Calculated properties

We ran optB86b-vdW on a sheet of alpha-SnO in P4/nmm (2 layers) and found that its calculated energy gap is 1.07 eV. In the lab, SnO (P4/nmm) shows an optical gap of 4.2 eV (nanostructure, 1 layer, electron energy-loss onset).

When rhombohedral barium titanate is calculated with GGA-PBEsol, the calculated largest energy gap near the Fermi level is 2.546 eV and the calculated occupied-unoccupied gap is 2.546 eV. In the lab, BaTiO3 (P4mm) shows a band gap of 3.25 eV.

We ran GGA-PBE on neutral interstitial sodium in cubic sodium telluride in Fm-3m (calculated in a cell of 24 atoms) (remark: doubtful) and found that its total spin magnetic moment of the cell is 0.000 μB and its largest on-site spin moment is 0.000 μB.

When orthorhombic NiCo₄Fe₃ in Amm2 is calculated with GGA-PBEsol, the magnetic moment per atom is 1.78 Bohr magnetons per atom.

We ran GGA-PBEsol on a neutral C interstitial in TiNb4CN4 in C2/m (30-atom cell) and found that its maximum host-atom displacement is 1.309 angstrom.

When cubic Zr₄CN₃ in Pm-3m is calculated with r2SCAN meta-GGA, the formation enthalpy is -1.76 eV per atom.

We ran DFT-LDA on a perovskite magnesium metagermanate(0 0 1) slab in Pnma (5.0 Å thick film) and found that its calculated energy gap is 2.12 eV. Measurements on bulk MgGeO3 (Pbca) find an optical gap of 5.68 eV (polycrystal, 295 K, diffuse reflectance).

We ran PBE+D3(BJ) on a bromine dopant on a selenium site (site 1 of 3) in trigonal ordered PtS₀.₅Se₁.₅ in P3m1 (1/12 substitution) and found that its substitution energy is 0.53 eV.